In8Bi (space group I4/mmm) by DFT (r2SCAN) -> free-carrier plasma energy without interband screening 7.76 eV, minimum principal-axis bare plasma energy ħω_p,min 7.64 eV, position of the lowest plasmon resonance 11.11 eV, LSPR quality factor −ε′/ε″ (λ = 633 nm) 1.7, α_s (opaque sample) 14 %, T_lum (film thickness 10 nm) 15 %
MgHgZn2Se4 (space group I-42m) by r2SCAN+rVV10 -> valence-band hole effective mass within the ab plane 0.68 m_e, m_h* along c 0.84 m_e
BaNiZnGa2 (space group P4/mmm) by DFT (r2SCAN) -> DOS at the Fermi level 0.36 per eV per atom
BaYGe4N7 (space group P63mc) by hybrid DFT (HSE06) -> computed band-gap energy 2.8 eV
Rb3MnSc2S6 (space group C2/m) by DFT (r2SCAN) -> computed band-gap energy 0.7 eV
BaPt2Bi2 (space group I4/mmm) by r2SCAN+rVV10 -> d_NN(Pt–Pt) 2.69 Å, nearest-neighbour bond length d(Pt–Bi) 2.80 Å, nearest-neighbour bond length d(Ba–Bi) 3.63 Å
ScAg2Zn2 (space group Cm) by DFT (r2SCAN) -> spectral reflectance R(λ) at 450 nm 42 %, spectral reflectance R(λ) at 550 nm 54 %, spectral reflectance R(λ) at 633 nm 59 %, spectral reflectance R(λ) at 650 nm 59 %
CaPtBi (space group P63mc) by DFT (r2SCAN) -> average interband ε₂ between 800 and 2500 nm 11
NbRh (space group P2/m) by DFT (r2SCAN) -> atomic volume 16 Å³ per atom; vs measured: NbRh (P4/mmm): volume = 15.38 Å³/atom (diffraction)
BaRh4S8 (space group C2/m) by DFT (r2SCAN) -> n(Ba 5p) per atom summed over filled states 6.0, normalized first moment of the occupied Ba 5p projected density of states about the VBM -13.08 eV, n(Rh 4d) per atom summed over filled states 7.8, normalized first moment of the occupied Rh 4d projected density of states about the VBM -2.79 eV, n(S 3p) per atom summed over filled states 4.5, normalized first moment of the occupied S 3p projected density of states about the VBM -3.55 eV
GaSnCl3 (space group R-3) by r2SCAN+rVV10 shifted to the HSE06 gap -> photon energy at which the direct absorption coefficient reaches 1 μm⁻¹ 3.92 eV, computed energy difference ΔE (absorption onset minus band gap) 0.15 eV, photon energy at which the direct absorption coefficient reaches 10 μm⁻¹ 4.21 eV, direct-transition absorption coefficient α(589 nm) 0.00 per μm, η_max of an ideal 0.5 μm thick solar cell (direct transitions only) 0.1 %
C11H9AgCl4N2O2 (space group P21) by r2SCAN + SOC -> spin splitting of the valence band 0.00 meV, spin-splitting energy ΔE (CB) 0.00 meV
SrYb2SbBr3 (space group P4/mmm) by r2SCAN+rVV10 -> mean Sr Bader volume 18.9 Å^3, mean Yb Bader volume 18.8 Å^3, mean Sb Bader volume 48.4 Å^3, mean Br Bader volume 41.1 Å^3
NbPt3 (space group Pmmn) by DFT (r2SCAN) -> free-carrier plasma energy without interband screening 3.76 eV, minimum principal-axis bare plasma energy ħω_p,min 2.77 eV, α_s (opaque sample) 43 %, T_lum (film thickness 10 nm) 13 %, width of the hyperbolic region 0.00 eV, average interband ε₂ between 800 and 2500 nm 31
Zr8VSn2 (space group Immm) by DFT (r2SCAN) -> vanadium electric field gradient (V_zz) 5.30 ×10²¹ V/m², EFG asymmetry parameter η at the V site 0.90, V quadrupolar coupling magnitude 6.66 MHz, maximum vanadium nuclear quadrupole resonance (NQR) frequency 1.30 MHz, tin electric field gradient (V_zz) 4.77 ×10²¹ V/m², EFG asymmetry parameter η at the Sn site 0.59
Rb2PdS2 (space group Immm) by r2SCAN+rVV10 -> electron density-of-states effective mass 3.4 m_e, effective density of states in the conduction band at room temperature 1.6e+20 per cm³, gap to the next-higher conduction band 2.48 eV, effective hole mass 1.5 m_e, hole DOS effective mass 3.7 m_e, N_v at room temperature 1.8e+20 per cm³
Gd3NCl6 (space group P-1) by DFT (r2SCAN) -> n(Cl 3p) per atom summed over filled states 5.4, normalized first moment of the occupied Cl 3p projected density of states about the VBM -2.43 eV
AlOF (space group P21/c) by DFT (r2SCAN) -> aluminum electric field gradient (V_zz) -2.21 ×10²¹ V/m², EFG asymmetry parameter η at the Al site 0.29, Al quadrupolar coupling magnitude 7.84 MHz, maximum aluminum nuclear quadrupole resonance (NQR) frequency 2.32 MHz, oxygen electric field gradient (V_zz) -4.64 ×10²¹ V/m², EFG asymmetry parameter η at the O site 0.39
Sr2CeNpS6 (space group P21/c) by r2SCAN+rVV10 -> n(Ce 5d) per atom summed over filled states 2.2, n(Ce 4f) per atom summed over filled states 1.0, normalized first moment of the occupied Ce 4f projected density of states about the VBM -1.27 eV, n(Np 6d) per atom summed over filled states 2.4, n(Np 5f) per atom summed over filled states 3.9, normalized first moment of the occupied Np 5f projected density of states about the VBM -0.74 eV
La6ZnIn5 (space group Cmmm) by DFT (r2SCAN) -> interband ε_2 at 0.5 eV 15, interband ε_2 at 0.75 eV 28, interband ε_2 at 1 eV 46, interband ε_2 at 1.25 eV 42, interband ε_2 at 1.5 eV 33, interband ε_2 at 2 eV 22
Ba2GaSn2 (space group Amm2) by DFT (r2SCAN) -> real part of the relative permittivity at 633 nm -1.7, dielectric loss factor ε″ at 633 nm wavelength 9.8
Sr2CaPbBr8 (space group P2/m) by r2SCAN+rVV10 -> electron effective mass along b 0.65 m_e, electron effective mass at 21° from the normal to the ab plane 2.1 m_e, effective electron mass at 21° to the a direction 6.7 m_e
GaNbS2 (space group P-6m2) by DFT (r2SCAN) -> real part of the relative permittivity at 633 nm 17, dielectric loss factor ε″ at 633 nm wavelength 15
C12H10Cl2Cu2N2 (space group P21/c) by r2SCAN+rVV10 -> atomic volume 10 Å³ per atom
Nb6RhPd (space group I4/mmm) by DFT (r2SCAN) -> real part of the relative permittivity at 633 nm -9.7, dielectric loss factor ε″ at 633 nm wavelength 36
BaSrGeS4 (space group P21/m) by r2SCAN+rVV10 -> band gap pressure coefficient -23.4 meV/GPa, computed dE_g/d ln V 0.88 eV, bulk modulus (K) 37.6 GPa
ScAlB4 (space group Cmmm) by DFT (r2SCAN) -> average Bader charge of Sc 1.64 e, average Bader charge of Al 2.28 e, average Bader charge of B -0.98 e
LaIrSi (space group P21/c) by DFT (r2SCAN) -> n(Si 3p) per atom summed over filled states 2.8, centroid of the occupied Si 3p PDOS (E_F = 0) -3.22 eV
Na2MnTiF8 (space group Cmmm) by r2SCAN+U -> m_h* along c 1.5 m_e, effective hole mass parallel to a 2.5 m_e
RbCrSnS4 (space group Pm) by r2SCAN+rVV10 -> largest sphere-integrated spin magnetisation 2.76 Bohr magnetons
RhIn3 (space group Pnma) by DFT (r2SCAN) -> n(Rh 4d) per atom summed over filled states 8.5, centroid of the occupied Rh 4d PDOS (E_F = 0) -2.61 eV, n(In 5s) per atom summed over filled states 1.1, centroid of the occupied In 5s PDOS (E_F = 0) -5.78 eV, n(In 5p) per atom summed over filled states 1.9, centroid of the occupied In 5p PDOS (E_F = 0) -3.68 eV
Ag2Ga3 (space group C2/c) by DFT (r2SCAN) -> DOS at the Fermi level 0.30 per eV per atom